Ir5Co19 (P-6m2, hexagonal); r2SCAN; atomic volume: 12 Å3/atom
ScCo2 (Fd-3m); r2SCAN; atomic volume: 14 Å3/atom [measured: volume 13.63 Å³/atom (diffraction)]
NaSn2Sb2 (R-3m); r²SCAN+rVV10; atomic volume: 32 Å3/atom
Zr7Ba6CsO21 (P2/m, monoclinic); r2SCAN; atomic volume: 15 Å3/atom
IrCo5Ta2 (P4/mmm, tetragonal); r2SCAN; atomic volume: 12 Å3/atom
MgSeO3·3H2O (P213, cubic); PBEsol; atomic volume: 10 Å3/atom
W2KO5 (Pnma, orthorhombic); r2SCAN; atomic volume: 14 Å3/atom
zirconium (Cmcm, orthorhombic); r2SCAN; atomic volume: 23 Å3/atom [measured: Zr (Im-3m): volume 23.72 Å³/atom (diffraction)]